[r2SCAN] barium chromium nitride (Ba₂Cr₂N₅) in I2₁3, no. 199: magnetic moment per atom = 0.11 Bohr magnetons per atom
[r2SCAN+U] sodium iron fluoride (NaFeF₆) in P4₂nm, no. 102 (remark: the magnetic order is undecided): max. atomic moment = 2.51 Bohr magnetons, magnetisation μ0M = 0.30 T, magnetic energy difference ΔE = E_other − EFM (lowest-energy other order) = 0.0 meV per magnetic atom
[r2SCAN] manganese niobium oxide (MnNb₃O₆) in Immm, no. 71: cell volume per atom = 11.8 Å³/atom [measured: volume 11.77 Å³/atom (298 K, diffraction)]
[r2SCAN+rVV10] B₄Bi₂O₉ in C2, no. 5: E_f = -2.19 eV per atom
[r2SCAN+rVV10] molybdenum phosphide (MoP₄) in C2/c, no. 15: cell volume per atom = 16.2 Å³/atom
[r2SCAN+U+rVV10] Mn(HCO₃)₂ in P2₁/c, no. 14: max. atomic moment = 4.23 Bohr magnetons, magnetisation μ0M = 0.00 T, magnetic energy difference ΔE = E_other − EFM (lowest-energy other order) = -8 meV per magnetic atom
[r2SCAN] calcium zirconium nitride (CaZrN₂) in R3̄m, no. 166: elastic shear modulus = 133 GPa, modulus of elasticity in tension = 319 GPa
[DD-r2SCANH with spin-orbit coupling] Cs2PbTa2O7 in Imm2: Eg^dir − Eg (DD-r2SCANH) = 0.63 eV
[r2SCAN+rVV10] As₃₀Sb₈Si₁₆Te₉ in P3̄, no. 147, non-spin-polarized: E_f = -0.07 eV per atom
[diffusion Monte Carlo on cohesion (with LDA's fixed nodes, against r2SCAN+rVV10)] O₃Te in R3̄c, no. 167: ΔE_coh (DMC − DFT) = -0.52 eV per atom
[r2SCAN] Hf-Ta-Fe-In compound Hf₅TaFeIn in P4mm, no. 99: cell volume per atom = 20.1 Å³/atom
[HSE06] rubidium palladium zinc antimonide (Rb₄PdZnSb₂) in C2/m, no. 12: calculated minimum direct band gap = 1.71 eV
[HSE06] lithium bismuth oxide (LiBiO₂) in P4mm, no. 99: calculated minimum direct band gap = 2.56 eV
[r2SCAN] KAg2PbTe4 in I4mm: volumetric mass density = 6.68 g/cm³, energy relative to the most stable decomposition products = 41 meV atom⁻¹, atomisation energy per atom = 2.72 eV per atom, total DOS at the Fermi energy = 0.23 per eV per atom
[r2SCAN+rVV10] RbClO4 in Pnma: cell volume per atom = 15.9 Å³/atom [measured: volume 16.82 Å³/atom (diffraction)]
[r2SCAN] indium tantalum nitride (InTaN₂) in I4̄2d, no. 122: E_f = -0.56 eV per atom